RbLuSe2 (R-3m, rhombohedral) was studied in RPA on RPBE's orbitals, for r²SCAN's lowest face, where its RPA surface energy equals 0.42 J/m2.
Within r2SCAN meta-GGA, the wurtzite-derived BeSiN2(110) surface is found to have an E_vac − E_VBM of 5.50 eV.
Within r²SCAN+rVV10, Ag2HgGeTeSe3 (Cm, monoclinic) (remark: with most of the surface rearranged) is found to have a crystal elongation from the Wulff construction of 1.01, an equilibrium morphology flatness of 1.1, a relative area of the most exposed facet family in the Wulff construction of 30 %, a weighted surface energy γ̄ (Wulff shape) of 0.382 J/m2, a formation energy at a particle size of 5 nm of -0.099 eV per atom and a sphericity (Wulff construction) of 0.93.
Within r²SCAN+rVV10, the Sr3Rh2Sb3(010) surface (Cmcm, orthorhombic) is found to have a work function φ of 2.41 eV.
Within r²SCAN+rVV10, YRh3 (P63/mmc, hexagonal) is found to have a crystal density of 9.75 g/cm3, an energy above the convex hull of competing phases of -8 meV atom⁻¹, an E_coh of 6.03 eV per atom and a N(EF) of 0.80 per eV per atom.
Within r2SCAN meta-GGA, Sc6Zr2O (C2/m, monoclinic) is found to have a crystal density of 4.05 g/cm3, an energy above the convex hull of competing phases of 59 meV atom⁻¹, an E_coh of 4.93 eV per atom and a N(EF) of 1.09 per eV per atom.
The iron interstitial in Ca2Zr3O8 (C2/m, monoclinic) was studied in r2SCAN meta-GGA, where its binding energy (BE) of one additional Fe atom equals -3.48 eV, its V(host + one Fe atom) − V(host) equals 4.6 Å3 and its change in total magnetization of the cell upon insertion of one Fe atom equals 2 Bohr magnetons.
Within r2SCAN meta-GGA, the La2MgNi2(310) surface (P4/mbm, tetragonal) (spin-paired calculation) is found to have a surface energy σ of 0.97 J/m2.
Within r2SCAN meta-GGA, MgNb18Ga11 (C2, monoclinic) is found to have a calculated band gap Eg of 0.00 eV.
Within r2SCAN meta-GGA, Mg2CdZn2Se5 (Imm2, orthorhombic) is found to have a heat of formation of -1.07 eV per atom.
Within HSEsol, SrBi2O6 (P-31m, trigonal) is found to have a calculated min. direct gap of 3.15 eV, a crystal density of 7.16 g/cm3 and an energy above the convex hull of competing phases of 26 meV atom⁻¹.
Within r²SCAN+rVV10, orthorhombic MgSiN2 is found to have a shear modulus of 113 GPa and an elastic modulus (E) of 283 GPa. Measurements on it find a shear modulus of 113 GPa (powder) and a Young's modulus of 281 GPa (ceramic).